Calculated properties

* NiAsTe₄ (P2/m, #10): r2SCAN+rVV10 (remark: metallic, and in good metals electrons carry most of the heat) K/G 2.92, compressional wave velocity 2.83 km/s, vt 1.37 km/s, vm 1.54 km/s, Debye temperature 155 K, glass limit of κ_lat 0.35 W/m·K
* AuAgK₂F₆ (I4/mmm, #139): r²SCAN nearest-neighbour Au–F distance 1.99 Å, nearest-neighbour Ag–F distance 2.14 Å, nearest-neighbour K–F distance 3.05 Å
* AmCuCsS₃ (Cmcm, #63): r2SCAN+rVV10 spin polarization of the current 100 %
* UHI₂ (R3m, #160): HSE06 theoretical minimum direct band gap 2.05 eV
* Sn₃Au₈Ca₃ (C2/m, #12): r²SCAN mean Bader basin volume V_Bader of Ca 14.3 Å³, mean Bader basin volume V_Bader of Au 25.1 Å³, mean Bader basin volume V_Bader of Sn 21.8 Å³
* Mn₂MoGeN (P4/mbm, #127): r²SCAN theoretical Eg 0.00 eV
* K3Th2NpN6 (C2/m): r2SCAN shifted to the HSE06 gap refractive index extrapolated to infinite wavelength 2.41, high-frequency dielectric constant 5.79, refractive index at a wavelength of 589 nm 2.59, optical anisotropy Δn in the long-wavelength limit 0.419, 589 nm birefringence 0.539, lowest photon energy with direct absorption coefficient α_dir ≥ 1 μm⁻¹ 2.61 eV
* K2NaTlF6 (Fm-3m): r²SCAN rigidity modulus 21.1 GPa, Young's modulus E 54.6 GPa, ν 0.29, density 4.24 g cm⁻³, incompressibility K 43.6 GPa, universal anisotropic index 0.96
* Sn₆Fe₆Tm (P6/mmm, #191): r²SCAN ε″ (interband, 0.5 eV) 42, ε″ (interband, 0.75 eV) 46, ε″ (interband, 1 eV) 34, ε″ (interband, 1.25 eV) 30, ε″ (interband, 1.5 eV) 26, ε″ (interband, 2 eV) 23
* AlGaBa₃Si₂ (Imm2, #44): r²SCAN ε″ (interband, 3 eV) 13, ε″ (interband, 5 eV) 6.3
* RhNiCo₆ (P6̄m2, #187): r²SCAN bare plasma frequency ωpl 5.41 eV, root mean square (RMS) electron velocity on the Fermi surface 3.77 ×10⁵ m/s, product of resistivity and mean free path 8.71 ×10⁻¹⁶ Ω m², ħω_p,min 5.23 eV, Drude plasma energy (maximum over directions) 5.74 eV, ρλ along the most favorable axis 6.20 ×10⁻¹⁶ Ω m²
* FeCoB (Fmmm): r²SCAN density of states at the Fermi energy 0.51 per eV per atom
* UInF₆ (Fm3̄m, #225): r2SCAN+U elastic modulus c11 30.7 GPa, elastic modulus c12 4.1 GPa, elastic modulus c44 0.4 GPa
* Pt₈Y₂P (Amm2, #38): r²SCAN elastic modulus c11 305 GPa, elastic modulus c12 128 GPa, elastic modulus c13 132 GPa, elastic modulus c22 233 GPa, elastic modulus c23 143 GPa, elastic modulus c33 264 GPa
* ordered Ba₀.₅Sr₂.₅Au₂ (C2/m, #12): r²SCAN mean Bader basin volume V_Bader of Ba 30.5 Å³, mean Bader basin volume V_Bader of Sr 26.8 Å³, mean Bader basin volume V_Bader of Au 44.6 Å³
* TaRh4Pt2 (P1): r²SCAN ρλ along the worst axis 23.2 ×10⁻¹⁶ Ω m²
* MnAlGe (Amm2): r²SCAN volume 16.1 Å3/atom; vs experiment: MnAlGe (P4/nmm): volume = 15.15 Å³/atom (diffraction)
* Ga₃Fe₄Ti₂ (P3̄m1, #164): r²SCAN number of 3d electrons per titanium atom in filled states 3.0, band center ε_3d − EF of occupied Ti states -1.77 eV, number of 3d electrons per iron atom in filled states 6.9, band center ε_3d − EF of occupied Fe states -1.94 eV, number of 4s electrons per gallium atom in filled states 1.1, band center ε_4s − EF of occupied Ga states -7.40 eV
* ScTiPd4 (Cmcm): r²SCAN wavelength of the dip in reflectivity 550 nm, reflectivity at the dip wavelength 49 %
* MnFe3Al4 (P4/mmm): r²SCAN saturation magnetization 0.058 T, spin polarization of the density of states at the Fermi level -14 %
* Na2MgPt2O6 (C2/m): r2SCAN shifted to the HSE06 gap lowest photon energy with direct absorption coefficient α_dir ≥ 1 μm⁻¹ 4.00 eV, theoretical energy difference ΔE (absorption onset minus band gap) 0.30 eV, lowest photon energy with direct absorption coefficient α_dir ≥ 10 μm⁻¹ 4.26 eV, absorption coefficient at 589 nm from direct transitions 0.00 per μm, ideal solar conversion efficiency of a 0.5 micron thick PV cell without phonon-assisted absorption 0.0 %
* AgPtMg₂ (P4/mmm, #123): r²SCAN bare plasma frequency ωpl 7.33 eV, root mean square (RMS) electron velocity on the Fermi surface 9.78 ×10⁵ m/s, product of resistivity and mean free path 9.71 ×10⁻¹⁶ Ω m², ħω_p,min 7.02 eV, Drude plasma energy (maximum over directions) 7.92 eV, ρλ along the most favorable axis 9.71 ×10⁻¹⁶ Ω m²
* Mo₅WTa₆ (Immm, #71): r²SCAN ρλ along the worst axis 8.25 ×10⁻¹⁶ Ω m²
* Sn₂Sc₁₃ (P1̄, #2): r²SCAN nearest-neighbour Sc–Sn distance 2.98 Å, shortest Sc–Sc distance 3.05 Å
* Li2OsO5 (Cc): r²SCAN volume 11.7 Å3/atom
* InTeS₂ (R3̄m, #166): r2SCAN+rVV10 ħω_p (intraband, unscreened) 3.60 eV, minimum Drude plasma frequency over polarization directions 1.83 eV, lowest bulk plasmon energy 17.01 eV, onset of interband transitions 0.73 eV, solar absorptance of an opaque sample 57 %, T_lum (film thickness 10 nm) 54 %
* Sc3Co2Pt (P4/mmm): r²SCAN average interband dielectric loss factor ε″ over the 800–2500 nm band 18
* S₂₄AsI₃ (R3m, #160): r2SCAN+rVV10 E(VB) − E(VB−1) 0.00 eV
* Sr4NF5 (Immm): r²SCAN nearest-neighbour Sr–F distance 2.45 Å, nearest-neighbour Sr–N distance 2.57 Å
* C₈H₇BrN₂ (P2₁/c, #14): r2SCAN+rVV10 volume 10.6 Å3/atom
* CuMn2(PO4)2 (P-1): HSE06 theoretical Eg 2.75 eV
* Ir₄Sc₃Y (P4/mmm, #123): r²SCAN B0 168 GPa